{"formula": "GaYO3", "sg": "R-3c", "xc": "DFT-r2SCAN", "hole mass (harmonic mean over directions) [m_e]": 1.274}
{"formula": "Pb2ZrTiO6", "sg": "P4mm", "xc": "DFT-PBE", "lowest optical phonon at the zone centre (negative if imaginary) [cm⁻¹]": 33.27, "mean electronic relative permittivity": 6.239, "long-wavelength refractive index (mean over directions)": 2.498, "birefringence (extraordinary less ordinary index)": -0.091, "experiment": "PbZr0.5Ti0.5O3 (alloy, P4mm): refractive index = 2.54 (film, ellipsometry at 633 nm); PbZr0.5Ti0.5O3 (perovskite, P4mm): electronic permittivity = 5.64 (film, spectroscopic ellipsometry)"}